formula & space group & case & functional & remark & result & experimental value \\
\hline
rhombohedral Cu$_2$HfBr$_6$ & R$\bar{3}$, No. 148 & - & PBEsol+U+D3(BJ) & - & electron effective mass 1.01 m_e & - \\
triclinic I$_4$BrCl & P1, No. 1 & - & DFT-r2SCAN & doubtful: it includes the strain energy of another functional's geometry & energy of mixing from I2Br and I2Cl in the P1 structure 1.258 meV/atom & - \\
orthorhombic ordered In$_{0.25}$Al$_{0.75}$P$_{0.75}$Sb$_{0.25}$ & Pmm2, No. 25 & - & PET-MAD-S 1.6 (machine-learned potential) & - & volume 23.8 Å³/atom & - \\
tetragonal Hf$_2$VIn & P4/mmm, No. 123 & - & DFT-HSE06 & - & volume 19.8 Å³/atom & - \\
orthorhombic MnCo & Pmma, No. 51 & -0.5% biaxial strain in the (001) plane & WC & - & density of states within about 0.2 eV of the Fermi level 0.938 states/eV per atom; mean Fermi velocity 2.880 10⁵ m/s & - \\
tetragonal SrCu$_2$SiS$_4$ & I$\bar{4}$2m, No. 121 & +1.2% biaxial strain in the (001) plane & DFT-HSE06 & - & computed smallest direct gap 2.475 eV; energy relative to the unstrained cell 1.250 meV/atom; mean in-plane stress, positive in tension 0.870 GPa & unstrained SrCu2SiS4 (P31): smallest direct gap = 3.4 eV (powder, diffuse reflectance) \\
TiRhAl2 & I4/mmm & at 4.5 GPa & DFT-PBEsol & - & magnetic moment 0.32 μB/atom & - \\
rhombohedral Sr$_2$AuO$_2$Br & R$\bar{3}$m, No. 166 & - & DFT-r2SCAN & - & volume 23.3 Å³/atom & - \\